First-principles data

compound, space group, system, method, remark, V/N [Å³ per atom], experiment
BSi2As, I-42d, at 4.5 GPa, vdW-DF3-opt2, -, 15.8, -
AuAg3, I4/mmm, -2% biaxial strain in the (001) plane, EAM (force field), -, 16.6, -
ordered Mg0.2Hg0.4Zn0.4S, R3m, -, r²SCAN, -, 22.6, -
InAl2NP2, I-4m2, -3% uniaxial strain along [001], WC, -, 17.5, -
Na3H2At, I4/mmm, -, r²SCAN+rVV10, -, 20.6, -
hexagonal La2O3, P-3m1, +1.5% uniaxial strain along [1-100], r²SCAN0, -, 16.3, unstrained La2O3 (Ia-3): volume 18.62 Å³/atom (diffraction)
SnPb2SSeTe, Amm2, -, HSE, -, 30.0, -
Mg6ZnGa, I4/mmm, -, GGA-PBEsol, -, 20.2, -
Nb3Au2, I4/mmm, +1.5% uniaxial strain along [100], GGA-PBEsol, -, 17.3, unstrained Nb3Au2 (I4/mmm): volume 17.34 Å³/atom (diffraction)
wurtzite BeSe, P6_3mc, -, r²SCAN+rVV10, -, 17.1, -
BaNiO3, P6_3mc, -3% uniaxial strain along [11-20], GGA-PBEsol, -, 12.7, unstrained BaNiO3 (P63mc): volume 13.20 Å³/atom (diffraction)
NaSnSb, R3m, -, vdW-DF2, doubtful: it relaxed to a cell whose proportions differ from the given one's by over 8%, 35.5, -
GaAl2P2Sb, Imm2, -, r²SCAN, -, 23.1, -
ordered AgCl0.75Br0.25, I-42m, +0.75% uniaxial strain along [001], GFN1-xTB (tight binding), -, 28.7, -
RbLiMg3O4, Cm, -, DFT-LDA, -, 12.1, -
defect chalcopyrite HgAl2Se4, -, -, DFT-LDA, -, 24.4, volume 24.99 Å³/atom (diffraction)
ordered Hf0.6Zr0.4S1.2Se0.8, P3m1, -, rev-vdW-DF2, -, 23.4, -
Ru2Si, Fm-3m, -, optB88-vdW, -, 15.0, -
ordered MgBr0.5I1.5, Pm, -1.5% uniaxial strain along [010], r²SCAN+D3(BJ), -, 32.4, -
Mg3In2Se6, R3, -, r²SCAN, -, 28.3, -
quaternary Heusler MnCoNiSn, -, -, r²SCAN, -, 13.8, -
AgInSe2, R-3m, -1.5% uniaxial strain along [1-100], PET-OMAD-S (machine-learned potential), -, 21.6, unstrained AgInSe2 (I-42d): volume 27.00 Å³/atom (diffraction)
Ti2RuZn, P4/mmm, +1% uniaxial strain along [001], PET-OMAD-S (machine-learned potential), -, 14.6, -
NaLuO2, R3m, -, HSE, -, 13.7, -
MoP2, Cmc2_1, -, r²SCAN, -, 14.8, -
Ga5PAs2Sb2, R3m, -, r²SCAN+D4, -, 24.3, -
LaPdSb, F-43m, -, AM05, -, 25.7, -
Ti3Al5, Fmm2, -, HSEsol, -, 16.0, -
Cu6BSn2, Fm-3m, -, GAM, -, 14.2, -
Ga2TaAsO8, Cmmm, -1.2% biaxial strain in the (010) plane, DFT-LDA, -, 9.9, -
In3AlN3As, Pm, -, SOGGA11, -, 17.8, -
CaLaRhPd, C2, -, BEEF-vdW, -, 24.4, -